Computed values

## Sn2Si2CGe3 (space group Amm2), at 4 GPa
HSE12 results
density of states N(E) averaged over approximately EF ± 0.2 eV: 0.057 states/eV per atom

## FeAu₃ (space group Pmmn, #59), lattice fixed to that of TaAu₃
DFT (PBEsol) results
density of states N(E) averaged over approximately EF ± 0.2 eV: 0.772 states/eV per atom
spin polarization near EF: -63.20 %
highest spin magnetic moment among all atomic sites: 3.233 μB
observed: unstrained FeAu3 (alloy, Fm-3m): ordered moment = 3 μB (for Fe, SQUID magnetometry)

## Mo₃Rh₅ (space group Amm2, #38)
N12 results
remark: doubtful: the average over energy may be far from the value at the Fermi level itself, and can even change the other way
density of states N(E) averaged over approximately EF ± 0.2 eV: 0.873 states/eV per atom

## CaGe (space group Cmcm), +3% biaxial strain in the (001) plane
DFT (PBEsol) results
density of states N(E) averaged over approximately EF ± 0.2 eV: 0.471 states/eV per atom
E_strain: 13.70 meV per atom
half-trace of the in-plane stress tensor (compression negative): 2.882 GPa

## β1-Cu3Al (space group Fm-3m), +1.5% uniaxial strain along [111], other dimensions held
DFT (r2SCAN) results
density of states N(E) averaged over approximately EF ± 0.2 eV: 0.258 states/eV per atom
mean carrier speed at the Fermi energy: 12.16 10⁵ m/s
E_strain: 2.502 meV per atom
tension-positive uniaxial stress: 4.371 GPa

## Cu₃Sn (space group I4/mmm, #139)
DFT (r2SCAN) results
density of states N(E) averaged over approximately EF ± 0.2 eV: 0.223 states/eV per atom
mean carrier speed at the Fermi energy: 10.34 10⁵ m/s
Drude ħω_p (rms average over x, y and z): 7.721 eV
Drude ħω_p (ab-plane component): 7.803 eV
Drude plasma energy ħω_p along the c axis: 7.553 eV
mean ρ0 × λ over crystal directions: 9.441 10⁻¹⁶ Ω m²

## RuO₂ (space group P4₂/mnm, #136), +3% biaxial (110) strain at constant perpendicular cell length
HISS results
density of states N(E) averaged over approximately EF ± 0.2 eV: 0.105 states/eV per atom

## TaW₃Mo₄ (space group Pmmm, #47), +1.5% biaxial strain parallel to (100)
LAK results
density of states N(E) averaged over approximately EF ± 0.2 eV: 0.465 states/eV per atom

## NiAlGe (space group F-43m), at 12 GPa
r2SCAN+SOC results
density of states N(E) averaged over approximately EF ± 0.2 eV: 0.310 states/eV per atom
mean carrier speed at the Fermi energy: 9.473 10⁵ m/s

## LaRu2SiAs (space group I4mm)
LDA+SOC results
density of states N(E) averaged over approximately EF ± 0.2 eV: 0.463 states/eV per atom

## NbRhCu₄ (space group F4̄3m, #216), under 3 GPa
DFT (LDA) results
density of states N(E) averaged over approximately EF ± 0.2 eV: 0.308 states/eV per atom

## MgHfGa6 (space group P4/mmm)
r2SCAN+D3(BJ) results
density of states N(E) averaged over approximately EF ± 0.2 eV: 0.322 states/eV per atom

## Pt₂SiGe₃ (space group P3m1, #156), lattice fixed to that of Sn₂SiGe₃
DFT (r2SCAN) results
remark: doubtful: a control may not isolate what it is meant to, or may not be quite as described
density of states N(E) averaged over approximately EF ± 0.2 eV: 0.414 states/eV per atom

## TaPt₂Ag (space group I4/mmm, #139)
LDA (VWN) results
density of states N(E) averaged over approximately EF ± 0.2 eV: 0.538 states/eV per atom
mean carrier speed at the Fermi energy: 2.875 10⁵ m/s

## TiCoAgCu (space group P4mm, #99), under 2 GPa
r2SCAN+rVV10 results
density of states N(E) averaged over approximately EF ± 0.2 eV: 0.858 states/eV per atom
mean carrier speed at the Fermi energy: 2.373 10⁵ m/s

## Hf3Zn2Ga (space group P-3m1)
DFT (r2SCAN) results
density of states N(E) averaged over approximately EF ± 0.2 eV: 0.588 states/eV per atom
Drude ħω_p (rms average over x, y and z): 3.795 eV
Drude ħω_p (ab-plane component): 3.763 eV
Drude plasma energy ħω_p along the c axis: 3.858 eV
mean ρ0 × λ over crystal directions: 15.45 10⁻¹⁶ Ω m²
ρ0λ within the basal plane: 15.62 10⁻¹⁶ Ω m²

## Y₃ZrSn₂ (space group P4̄m2, #115), lattice fixed to that of Sc₃ZrSn₂
DFT (PBEsol) results
density of states N(E) averaged over approximately EF ± 0.2 eV: 0.742 states/eV per atom

## Ag₂AuSn₂ (space group P3m1, #156), lattice fixed to that of Pd₂AuSn₂
DFT (PBEsol) results
density of states N(E) averaged over approximately EF ± 0.2 eV: 0.337 states/eV per atom
Drude ħω_p (rms average over x, y and z): 6.611 eV
Drude ħω_p (ab-plane component): 7.124 eV
Drude plasma energy ħω_p along the c axis: 5.442 eV
mean ρ0 × λ over crystal directions: 11.65 10⁻¹⁶ Ω m²
ρ0λ within the basal plane: 10.31 10⁻¹⁶ Ω m²

## WCoCu (space group Imm2, #44), lattice fixed to that of WCoPt
WC results
density of states N(E) averaged over approximately EF ± 0.2 eV: 0.765 states/eV per atom
mean carrier speed at the Fermi energy: 3.068 10⁵ m/s

## TaNi₆Cd (space group P4/mmm, #123), lattice fixed to that of TaNi₆In
HISS results
density of states N(E) averaged over approximately EF ± 0.2 eV: 0.349 states/eV per atom

## Ta₂Hf₂GeSi (space group P4mm, #99)
optB88-vdW results
density of states N(E) averaged over approximately EF ± 0.2 eV: 0.631 states/eV per atom

## Pd3Ga2B (space group Pmm2)
r2SCAN+SOC results
density of states N(E) averaged over approximately EF ± 0.2 eV: 0.317 states/eV per atom

## NbSi (space group Cmcm, #63)
SOGGA results
density of states N(E) averaged over approximately EF ± 0.2 eV: 0.547 states/eV per atom
mean carrier speed at the Fermi energy: 5.118 10⁵ m/s

## RuNi (space group Pmmn, #59)
SOGGA results
density of states N(E) averaged over approximately EF ± 0.2 eV: 1.067 states/eV per atom
mean carrier speed at the Fermi energy: 3.447 10⁵ m/s

## TaTi3C4 (space group Pm-3m)
DFT (PBEsol) results
density of states N(E) averaged over approximately EF ± 0.2 eV: 0.225 states/eV per atom
Hill shear modulus: 210.4 GPa
modulus of elasticity (Hill average): 508.3 GPa
elastic constant C11: 616.8 GPa
elastic constant C12: 127.0 GPa
elastic constant C44: 190.0 GPa

## MoNbPd4 (space group Pmmm)
DFT (r2SCAN) results
density of states N(E) averaged over approximately EF ± 0.2 eV: 0.603 states/eV per atom
Drude ħω_p (rms average over x, y and z): 5.591 eV
mean ρ0 × λ over crystal directions: 8.934 10⁻¹⁶ Ω m²

## FeIr₄Ge₃ (space group P4/mmm, #123)
DFT (LDA) results
density of states N(E) averaged over approximately EF ± 0.2 eV: 0.962 states/eV per atom
spin polarization near EF: -37.01 %
highest spin magnetic moment among all atomic sites: 2.753 μB

## FeSi (space group P6/mmm, #191)
TM results
density of states N(E) averaged over approximately EF ± 0.2 eV: 0.600 states/eV per atom
highest spin magnetic moment among all atomic sites: 1.325 μB

## Bi2Te3-type In₂Te₃ (space group R3̄m, #166)
optB88-vdW results
remark: doubtful: the result may owe much to the strain of another method's geometry
density of states N(E) averaged over approximately EF ± 0.2 eV: 0.319 states/eV per atom

## RbIr₂As₂ (space group I4/mmm, #139)
AM05 results
density of states N(E) averaged over approximately EF ± 0.2 eV: 0.281 states/eV per atom

## AgNi₂Ga (space group P4/mmm, #123), lattice fixed to that of PdNi₂Ga
LAK results
density of states N(E) averaged over approximately EF ± 0.2 eV: 0.360 states/eV per atom
mean carrier speed at the Fermi energy: 3.560 10⁵ m/s
highest spin magnetic moment among all atomic sites: 0.000 μB

## ZrVNbN3 (space group P3m1)
DFT (r2SCAN) results
density of states N(E) averaged over approximately EF ± 0.2 eV: 0.605 states/eV per atom